DFT results

C18H10Cl2O2S2 in P21/c by HSE06+D3 => calculated bandgap 1.95 eV
Co2 Nb2 Ti1 W1 in I4mm, No. 107, +1.5% biaxial strain parallel to (001) by GGA-PBEsol => volume per atom 14.7 Å3/atom
Hg1 Se1 Te1 Zn1 in P-4m2, No. 115 by GGA-PBEsol => ΔH_f -0.33 eV per atom
vacancy-ordered double perovskite cesium hexachloroplatinate, under uniaxial strain of +1.6% in the [110] direction by DSH => calculated bandgap 5.13 eV [expt.: unstrained Cs2PtCl6 (Fm-3m): optical gap = 2.16 eV (powder)]